crystal  space group  system  observed  functional  remark  result
ScInGaTiO₆  R3  using the ScInGaCrO₆ cell parameters  -  mBEEF  -  largest local magnetic moment (spin contribution) 0.888 μ_B
Pb3ZrTi2O9  P4/mmm  at 6 GPa  -  rSCAN  -  effective mass of electrons 0.76 m₀
auric chloride  P2₁/c  2 GPa  -  rev-vdW-DF2  -  effective mass of electrons 1.69 m₀
Fe5Ir  Cmmm  -  -  r2SCAN meta-GGA  -  magnetization M 2.43 μB per atom
MgLa₂MnO₆  R3̄  -  -  DFT (PBEsol)  -  largest local magnetic moment (spin contribution) 2.644 μ_B; magnetocrystalline anisotropy energy (MAE, easy axis positive) 0.006 meV per atom; magneto-crystalline anisotropy energy (MAE) per volume (positive values favour an easy axis) 0.087 MJ/m³; M_orb for the most magnetic atomic species -0.021 μ_B
HoSCl  Pmmn  8 GPa  -  SOGGA  -  magnetization M 1.33 μB per atom
BaMoAsO6  P-31c  -  -  r2SCAN meta-GGA  -  largest local magnetic moment (spin contribution) 0.802 μ_B; ΔE relative to the P312 configuration -0.626 meV per atom
Pd₈TeS  P4̄  -  -  r2SCAN+SOC  -  computed band-gap energy 0.00 eV
HfWCSi  R3m  -  -  DFT (PBEsol)  -  E_f -0.37 eV per atom
Cu2CdGeS2Te2  Fmm2  -  -  r2SCAN meta-GGA  -  E_f -0.33 eV per atom
HfGeO4  Cmmm  -  HfGeO4 (I41/a): volume = 10.34 Å³/atom (diffraction)  SevenNet-0 (machine-learned potential)  -  atomic volume 11.2 A^3/atom
Al5N2P2Sb  I-4m2  -  -  DFT-LDA  -  density of states within about 0.2 eV of the Fermi energy 0.157 states/eV per atom
BaPbBi₂  Cmcm  -  -  r2SCAN meta-GGA  -  density of states within about 0.2 eV of the Fermi energy 0.389 states/eV per atom
BaCu₂SiSe₄  I222  uniaxially strained by +0.8% along [100]  unstrained BaCu2SiSe4 (P3221): band gap = 2.62 eV (powder)  HSE06 hybrid DFT  -  computed minimum direct band gap 1.727 eV; energy relative to the unstrained structure 0.347 meV per atom; stress along the uniaxial loading direction (positive for tension) 0.586 GPa
Sr₂GeS₃  C2/c  -  -  optB88-vdW  -  hole conductivity effective mass (directional harmonic mean) 1.332 m₀
Pd₇Ge  Fm3̄m  +2.4% biaxial (001) strain at constant perpendicular cell length  -  optB88-vdW  -  density of states within about 0.2 eV of the Fermi energy 1.375 states/eV per atom
Tl2SnF6  Fm-3m  -  -  DFT (PBEsol)  -  atomic volume 17.9 A^3/atom
C16H22Br6F2P2Sn  P-1  -  -  SevenNet-l3i5+D3(BJ) (machine-learned potential)  -  arithmetic mean of the Voigt and Reuss shear moduli 4.66 GPa; Hill-averaged Young's modulus 12.22 GPa; Poisson's ratio (Voigt–Reuss–Hill average) 0.310
CsRbNa₂SeS  Amm2  -  -  HSE06 hybrid DFT  -  ρ_calc 3.353 g/cm^3; mean distance to the closest neighbouring atom 3.095 angstrom; cell length a 9.697 angstrom; b lattice parameter 9.696 angstrom; c 15.82 angstrom
Ni₂Cu₃Pt₃Al₂  Pm  -  -  EAM (force field)  doubtful: it relaxed to a cell whose proportions differ from the given one's by over 8%  arithmetic mean of the Voigt and Reuss shear moduli 43.79 GPa; Hill-averaged Young's modulus 119.7 GPa; Poisson's ratio (Voigt–Reuss–Hill average) 0.366; isotropic aggregate VP 4.133 km s⁻¹; speed of sound (shear waves, polycrystal) 1.897 km s⁻¹; Debye temperature from elastic constants 271.2 K
C₅H₁₄ClN₃  P2₁/c  2 GPa  C5H14ClN3 (P21/c) at ambient pressure: volume = 8.91 Å³/atom (120 K, diffraction)  HSE06+D3  -  atomic volume 7.7 A^3/atom
In₃Ga₂As₅  C2  biaxial ε∥ = +1.2%, (100) plane  -  DFT (PBEsol)  -  atomic volume 26.2 A^3/atom
C₃H₅N₉  P1̄  biaxial ε∥ = +1.5%, (001) plane  unstrained C3H5N9 (P-1): volume = 9.92 Å³/atom (150 K, diffraction)  rVV10  -  atomic volume 9.8 A^3/atom
Ti₅CuNi₂  I4/mmm  -  -  HSE06 hybrid DFT  -  density of states within about 0.4 eV of the Fermi energy 1.094 states/eV per atom
C₁₆H₁₀ZnN₄O₂  P1̄  uniaxially strained by +2.4% along [100]  -  SevenNet-l3i5+D3(BJ) (machine-learned potential)  -  atomic volume 9.4 A^3/atom
Y₄HfGe₃O₁₄  R3̄m  -  -  SevenNet-0+D3(BJ) (machine-learned potential)  without LO-TO splitting  highest phonon wavenumber at q = 0 (without LO–TO splitting) 767 cm⁻¹
UAg₂Si₂  I4/mmm  -  -  HSEsol  -  magnetization M 0.59 μB per atom
MoZrNbN2  R3m  on the lattice of HfZrNbN2  -  r2SCAN meta-GGA  -  density of states within about 0.2 eV of the Fermi energy 0.442 states/eV per atom
Sr2Y2CuAgO8  Amm2  -  -  DFT (PBEsol)  -  E_f -2.17 eV per atom
alpha-plumbous oxide  P4/nmm  uniaxially strained by -2% along [110]  -  rVV10  -  energy relative to the unstrained structure 2.821 meV per atom; stress along the uniaxial loading direction (positive for tension) -2.172 GPa
LiCu₈  I4/mmm  -  -  r2SCAN meta-GGA  -  E_f 0.00 eV per atom
Hf₃ZrBi₂P₂  P3m1  -  -  HSE06 hybrid DFT  -  density of states within about 0.2 eV of the Fermi energy 0.188 states/eV per atom